At the r2SCAN level, Cu2NiSn (P4/mmm) shows a lowest optical phonon frequency at Γ (imaginary shown as negative) of 122.3 cm^-1.
According to HSE06, Fe3Co3Pt2 (Pmm2) has a theoretical band gap of 0.0 eV.
According to PBEsol, Sn5RuU (P4/mmm) has an elastic constant C13 of 64.34 GPa, an elastic constant C33 of 161.8 GPa, an elastic constant C44 of 40.87 GPa, a maximum site-projected spin moment of 2.135 μ_B, a Poisson's ratio (Hill) of 0.293 and a longitudinal acoustic velocity (polycrystalline average) of 3.977 km/s.
At the rVV10 level, C4H8N2S2 (C2/c) (at 4 GPa) shows a volume of 8 Å3/atom. Experiment gives C4H8N2S2 (C2/c) at ambient pressure a volume of 9.57 Å³/atom (273 K, diffraction).